DFT results

PBE+D3(BJ) predicts that monoclinic TiSn3Se8 (C2/m) (+1% biaxial strain parallel to (100)) has a volume of 24.5 Å³ per atom. HSE06@PBE predicts that orthorhombic germanium monosulfide (Cmcm) (keeping the GeSe lattice) has a theoretical band gap of 1.80 eV. Experiment gives unstrained GeS (Pnma) a band gap of 1.8 eV (300 K). MACE-MPA-0 (machine-learned potential) predicts that monoclinic SnSi3O8 (C2) (at a pressure of 9 GPa) has a volume of 12.0 Å³ per atom. r2SCAN predicts that Cd3BeS3Se (P3m1) has a hole mass (harmonic mean over directions) of 0.501 m_e. PBE gives orthorhombic SrAg2ZrSe4 (Cmm2) (remark: doubtful) a static dielectric constant of 13.1. revPBE predicts that B2 cobalt aluminide (Pm-3m) (at a pressure of 15 GPa) has a density of states within about 0.2 eV of the Fermi level of 0.391 states/eV per atom and a mean Fermi velocity of 3.314 10⁵ m/s. PBE predicts that monoclinic TiSnTe4 (P2/m) (remark: doubtful: it includes the strain energy of another functional's geometry) has a formation energy of -0.43 eV per atom. PBE gives cubic KAg3Li4S4 (P-43m) (remark: without LO-TO splitting) a highest zone-center phonon frequency of 324 cm⁻¹. BLYP gives tetragonal AlBiO4 (P-421m) (remark: doubtful: it includes the strain energy of another functional's geometry) a formation energy of -1.46 eV per atom. rev-vdW-DF2 gives trigonal Ge2Al2Te5 (P-3m1) a volume of 27.2 Å³ per atom. vdW-DF predicts that tetragonal lanthanum lutetium oxide (I4/mcm) has a theoretical band gap of 2.65 eV. Experiment gives LaLuO3 (Pnma) an optical gap of 5.6 eV (at an unstated temperature, on a single crystal). GFN1-xTB (tight binding) gives trigonal Mo4S7Se (P3m1) (at a pressure of 1 GPa) (remark: doubtful: it relaxed to a cell whose proportions differ from the given one's by over 8%) a volume of 17.9 Å³ per atom. HSE06@PBE predicts that tetragonal Ga4Al2P3Sb3 (P-4m2) (uniaxial strain ε = -2.4% along [110]) has a theoretical smallest direct gap of 0.810 eV. PBEsol predicts that κ-AlCo3C (Pm-3m) has a volume of 10.0 Å³ per atom. WC predicts that a two-dimensional structure of Sb2SeTe2 (remark: without LO-TO splitting) has a highest zone-center phonon frequency of 188 cm⁻¹. revPBE gives WO3 (Cmcm) (-3% uniaxial strain along [100]) (remark: doubtful) a hole mass (harmonic mean over directions) of 1.579 m_e. SevenNet-l3i5 (machine-learned potential) predicts that α-GeTe (R3m) (at 4.5 GPa) has a volume of 25.1 Å³ per atom. In experiments on GeTe (Fm-3m) at ambient pressure, the volume is 27.16 Å³/atom (diffraction). PET-OMAD-S (machine-learned potential) gives monoclinic Zr3WGe3Si5 (P2) a shear modulus (Hill average) of 94.60 GPa, a Young's modulus (Hill average) of 230.6 GPa, a Poisson's ratio (Hill average) of 0.219, a longitudinal speed of sound in a polycrystal of 6.090 km/s, a transverse speed of sound in a polycrystal of 3.653 km/s and an elastic Debye temperature of 478.2 K. HSEsol gives orthorhombic scandium niobate (Cmmm) ([100], [001] shear strain component = +1.2%) a theoretical band gap of 3.50 eV. In the lab, unstrained ScNbO4 (monoclinic wolframite-type, P2/c) shows a band gap of 4.8 eV (powder, UV-vis diffuse reflectance). r2SCAN gives tetragonal MnCoPd3Ni3 (P-4m2) a volume of 12.8 Å³ per atom. PBE predicts that trigonal Mg6Se5Te (P3m1) has a static dielectric constant of 7.6. HSE06@PBE gives chalcopyrite-type LiPN2 (-0.5% biaxial strain parallel to (001)) a theoretical smallest direct gap of 5.950 eV. RPBE+U gives monoclinic CaCrCl5 (C2/c) (FM state) a net magnetic moment of 0.43 μB per atom. PET-OMat-S (machine-learned potential) predicts that trigonal MgHg5S6 (P3m1) has a formation energy of -0.33 eV per atom. rev-vdW-DF2 predicts that trigonal Sn8C7Ge (P3m1) has a lattice constant a of 3.633 Å, a lattice constant c of 24.57 Å, a density of 6.539 g/cm³, a mean distance to the nearest neighbour of 2.227 Å, a shortest distance from C to its first shell of neighbours of 2.197 Å and a longest distance from C to its first shell of neighbours of 2.220 Å. PBEsol predicts that VO2 (I4/mmm) (remark: doubtful: it includes the strain energy of another functional's geometry) has a formation energy of -2.43 eV per atom. Experiment gives V2O4 (alpha, P21/c) a formation enthalpy of -1427.2 kJ/mol (298 K). RPBE gives tetragonal YAu2Si2 (I4/mmm) a theoretical band gap of 0.00 eV. PBE+D4 predicts that alpha-quartz silica (+2% biaxial strain parallel to (0001)) has a volume of 12.7 Å³ per atom. In experiments on unstrained SiO2 (P3221), the volume is 12.58 Å³/atom (298 K, diffraction). PBEsol predicts that Mg2SSe (P4/mmm) (-1.5% uniaxial strain along [110]) has a hole mass (harmonic mean over directions) of 0.404 m_e, an energy relative to the unstrained cell of 1.747 meV/atom and a uniaxial stress, positive in tension of -2.004 GPa. PBEsol predicts that rhombohedral PbSi7 (R3m) has a density of states within about 0.2 eV of the Fermi level of 0.147 states/eV per atom. MACE-MPA-0 (machine-learned potential) predicts that orthorhombic Ti2GeO6 (C222) has a lowest optical phonon at the zone centre (negative if imaginary) of -50.56 cm⁻¹. PBE predicts that CoNiSi4 (R-3m) (+3% biaxial strain in the (10-10) plane, other dimensions held) has a mean distance to the nearest neighbour of 2.339 Å, a shortest distance from Co to its first shell of neighbours of 2.318 Å and a longest distance from Co to its first shell of neighbours of 2.394 Å.